Computed values

Formula	Space group	System	Method	Remark	Result	measured
P	R-3m	-	HSE06+D3	-	theoretical smallest direct gap 4.098 eV	P (black phosphorus (orthorhombic), Cmce): band gap = 0.33 eV (4.4 K, scanning tunneling spectroscopy)
Mg2FeH6	Fm-3m	-	PBEsol	-	lattice constant a 6.336 Å; density 2.885 g/cm³; mean distance to the nearest neighbour 1.705 Å	a = 6.446 Å (K2PtCl6 type), density = 2.76 g/cm³
TaZrCGe	P-6m2	-	HSE06	-	density of states within about 0.2 eV of the Fermi level 0.441 states/eV per atom	-
InPSSe3	P1	-	PET-OMAD-S (machine-learned potential)	without LO-TO splitting	top optical phonon 506 cm⁻¹	-
InScGe2O7	C2	-	SevenNet-0+D3(BJ) (machine-learned potential)	without LO-TO splitting	top optical phonon 936 cm⁻¹	-
Mg2LiCuV2O8	Amm2	-	PBEsol	-	shear modulus (Hill average) 53.75 GPa; Young's modulus (Hill average) 139.6 GPa; highest zone-centre vibration of the computed cell 880.0 cm⁻¹; energy of mixing from MgCuVO4 and MgLiVO4 in the Cmcm structure 0.665 meV/atom; Poisson's ratio (Hill average) 0.298; longitudinal speed of sound in a polycrystal 6.983 km/s	-
SrTiF6	Fm-3m	-	r2SCAN	-	energy of formation -3.93 eV per atom	-
NaBaOH	P4/nmm	-	revTPSS	doubtful: it includes the strain energy of another functional's geometry	energy of formation -1.38 eV per atom	-
thortveitite (Sc2Si2O7)	C2/m	+1% uniaxial strain along [001], other dimensions held	r2SCAN	-	energy relative to the unstrained cell 0.942 meV/atom; uniaxial stress, positive in tension 2.603 GPa	-
OsP4	C222_1	-	LAK	-	energy of formation -0.36 eV per atom	-
CaFeOS	P2_1	-	PET-OMat-S+D3(BJ) (machine-learned potential)	-	volume 18.0 Å³ per atom	CaFeOS (P63mc): volume = 17.29 Å³/atom (293 K, diffraction)
NaAlSe2	I4/mcm	-	LDA	-	theoretical smallest direct gap 2.609 eV	-
D03 Cu3Al	-	-	AM05	-	density of states within about 0.2 eV of the Fermi level 0.265 states/eV per atom; mean Fermi velocity 11.81 10⁵ m/s	-
RuMo5Al2	P-4m2	-	r2SCAN	-	volume 14.9 Å³ per atom	-
Au2AgZn	P4/mmm	-	PET-OMat-S (machine-learned potential)	-	shear modulus (Hill average) 22.80 GPa; Young's modulus (Hill average) 64.02 GPa; elastic constant C11 130.2 GPa; elastic constant C12 101.2 GPa; elastic constant C13 103.3 GPa; elastic constant C33 121.7 GPa	-
SrPbTe2	R-3m	-	HSE06	-	theoretical smallest direct gap 2.140 eV	-
TiPd5Sb	P4/mmm	-	LDA	-	energy of formation -0.55 eV per atom	-
cubic Hf3N4	I-43d	+1.5% uniaxial strain along [110]	HISS	-	theoretical smallest direct gap 2.413 eV; energy relative to the unstrained cell 2.163 meV/atom; uniaxial stress, positive in tension 4.074 GPa	unstrained Hf3N4 (cubic (c-Hf3N4), I-43d): band gap = 1.8 eV
Nb2Ag	P4/nmm	-	PET-OMAD-S (machine-learned potential)	-	highest zone-centre vibration of the computed cell 214.3 cm⁻¹	-
ScZr4Cd	Cmmm	-	optPBE-vdW	doubtful: the average over energy may be far from the value at the Fermi level itself, and can even change the other way	density of states within about 0.2 eV of the Fermi level 1.320 states/eV per atom	-
CoSn2	I4/mcm	-	HSE06	-	volume 17.7 Å³ per atom	volume = 18.42 Å³/atom (diffraction)
RbBeCl3	Cmc2_1	-	PBEsol+D3(BJ)	-	hole mass (harmonic mean over directions) 1.956 m_e	-
Ga5Al2P3Sb4	R3m	+3% biaxial strain in the (0001) plane, other dimensions held	HSE06	-	theoretical band gap 0.00 eV	-
SrCa5O6	C2/m	-	PBEsol	-	elastic Debye temperature 607.6 K	-
Sr2Ca2SbBiO	I4mm	uniaxial [001] strain of +2%, laterally clamped	MS-PBEl	-	energy relative to the unstrained cell 2.328 meV/atom; uniaxial stress, positive in tension 1.290 GPa	-
Ti2PtNiGe2	R3m	+1% [0001] uniaxial strain	r2SCAN	-	mean transverse strain -0.264 %	-
Sc3In3HfSe8	R-3m	-	r2SCAN	-	lattice constant a 7.760 Å; lattice constant c 23.06 Å; density 5.341 g/cm³; mean distance to the nearest neighbour 2.800 Å	-
SnCd4Se5	I-4	-	r2SCAN	without LO-TO splitting	top optical phonon 180 cm⁻¹	-
TiFeO3	Amm2	-	optB88-vdW	-	density of states within about 0.2 eV of the Fermi level 0.340 states/eV per atom; spin polarisation near the Fermi level -88.26 %; largest spin moment on one atom 3.503 μB	TiFeO3 (ilmenite, R-3): ordered moment = 4 μB (for Fe)
Y4ZrScZn6	C2/m	-	PBEsol	-	density of states within about 0.4 eV of the Fermi level 0.914 states/eV per atom	-
In5GaP4Sb2	C222	-0.5% [010] uniaxial strain	HSE06	-	longest distance from In to its first shell of neighbours 2.768 Å; mean transverse strain 0.166 %	-
Ca2Ti2SnO8	C2/m	-	G0W0+BSE	-	binding energy of the lowest direct exciton 1.121 eV; energy of the lowest bright exciton 4.442 eV; refractive index at 589 nm with excitons 2.068	-